Simulation summary

At the DFT (PBEsol) level, rock-salt CaS (Fm-3m) shows a volume of 22.3 Å³ per atom. Experiment gives it a volume of 23.03 Å³/atom (diffraction).

At the r2SCAN meta-GGA level, C15 Ir2Nd shows a volume of 18.6 Å³ per atom. In experiments on Ir2Nd (Fd-3m), the volume is 18.33 Å³/atom (diffraction).

According to PBE+D3, zinc-blende GaAs (F-43m) (remark: of the electrons alone, at long wavelengths) has a refractive index of 3.74 and a birefringence of 0.000. Experiment gives it a refractive index of 3.3 (below the gap).

At the DFT (PBEsol) level, Hf2SnC MAX phase (P63/mmc) shows a formation energy of -0.84 eV per atom.

According to PBEsol, Reuss's bound at 300 K, on the crystal relaxed again in that, lithium azide (C2/m) has a bulk modulus of 24 GPa. In experiments on it, the bulk modulus is 19.1 GPa (equation of state).

According to PET-OMat, Reuss's bound at 300 K, on a structure that the potential relaxed and DFT didn't, cubanite (Fe2CuS3) (Pnma) has a bulk modulus of 58 GPa. Experiment gives it a bulk modulus of 55.3 GPa (orthorhombic cubanite, single crystal, 300 K, single-crystal X-ray compression).

At the r2SCAN meta-GGA level, barium manganite (P63mc) shows a formation energy of -2.62 eV per atom.

According to optB86b-vdW, sodium (Im-3m) has an elastic constant C33 of 8.6 GPa, an elastic constant C44 of 6.1 GPa and an elastic constant C66 of 6.1 GPa. Experiment gives Na (Im-3m) a C44 of 4.19 GPa (cubic, single crystal, 299 K).

At the r2SCAN meta-GGA level, helvite (Mn4Be3Si3O12S) shows a bulk modulus of 120 GPa. Experiment gives Mn4Be3Si3O12S (P-43n) a bulk modulus of 111 GPa (helvite, single crystal, single-crystal compression).

At the r2SCAN+D3 level, NaInTe2 (I4/mcm) shows a formation energy of -0.74 eV per atom.

According to HSEsol, wurtzite zinc oxide has an isotropic shear modulus of 46.6 GPa, an isotropic Young's modulus of 127 GPa, an isotropic Poisson's ratio of 0.366, an elastic constant C11 of 225 GPa, an elastic constant C12 of 134 GPa and an elastic constant C13 of 118 GPa. In experiments on it, the shear modulus is 44.3 GPa, the Young's modulus is 120 GPa (303 K), the Poisson's ratio is 0.357 (wurtzite, single crystal, 293 K, Hill average from single-crystal constants, ultrasonic pulse), the C11 is 207 GPa (wurtzite, 298 K), the C12 is 117.7 GPa (hexagonal) and the C13 is 105 GPa (wurtzite).

According to DFT (PBE), alpha-rhodium(III) oxide has a formation energy of -0.67 eV per atom. Experimentally, Rh2O3 (phase not stated) has a formation enthalpy of -382.39 kJ/mol (298 K).

At the vdW-DF-cx level, cubic indium arsenide (F-43m) shows a longitudinal speed of sound of 3.99 km/s, a transverse speed of sound of 2.14 km/s and a Debye temperature of 231 K. Experimentally, it has a longitudinal speed of sound of 4.35 km/s, a transverse speed of sound of 2.35 km/s and a Debye temperature of 249 K (sphalerite, 0 K).

According to revPBE, P2Se5 (P21/c) (remark: it relaxed far from the starting structure) has a lattice constant a of 8.439 Å, a lattice constant b of 28.866 Å, a lattice constant c of 7.966 Å and a cell angle β of 115.85 degrees.

At the PBE+D3 level, dithallium tritelluride (Cc) (remark: D3 may have made this false) shows a calculated band gap of 0.00 eV. Measurements on Tl2Te3 (C2/c) find a band gap of 0.68 eV.

According to AM05, B4C (Cm) (remark: in the model cell's axes, which needn't be the real crystal's) has an elastic constant C11 of 499 GPa, an elastic constant C12 of 107 GPa, an elastic constant C13 of 97.8 GPa, an elastic constant C33 of 559 GPa, an elastic constant C44 of 199 GPa and an elastic constant C66 of 185 GPa.

At the DFT-LDA level, In2BP3O12 (P63/m) shows a lattice constant a of 8.132 Å and a lattice constant c of 7.702 Å. In experiments on In2BP3O12 (P63/m), a = 8.17, c = 7.737 Å (293 K, diffraction).

According to HSE06 hybrid DFT, columbite cobalt niobate has a magnetic moment of 0.33 μB per atom.

According to r2SCANh, Dy4GaSbS9 (Aea2) has a lattice constant a of 13.472 Å, a lattice constant b of 13.830 Å and a lattice constant c of 14.085 Å. Measurements on Dy4GaSbS9 (Aea2) find a = 13.476, b = 13.81, c = 14.011 Å (293 K, diffraction, on the paper's own axes).

At the r2SCAN+D3 level, orthorhombic zinc monoantimonide (Pbca) shows a formation energy of -0.05 eV per atom. Experiment gives ZnSb (Pbca) a formation enthalpy of -15 kJ/mol (298 K, thermochemical tables).

According to optB88-vdW, FeGe(OH)6 (P1) has a spin moment of Fe of 3.42 μB.

At the DFT-LDA level, SrIn2O4 (Pnma) shows a formation energy of -2.30 eV per atom.

According to r2SCAN0, Ti4AlN3 (P63/mmc) has a lattice constant a of 2.959 Å and a lattice constant c of 23.236 Å. In experiments on it, a = 2.988, c = 23.372 Å (Rietveld refinement of neutron and X-ray powder diffraction).

According to HSE06 hybrid DFT, hexagonal perovskite Nb4Ba5O15 (geometry optimized with r2SCAN) has a calculated least direct gap of 4.18 eV. Experiment gives it a smallest direct gap of 3.9 eV (powder, diffuse reflectance).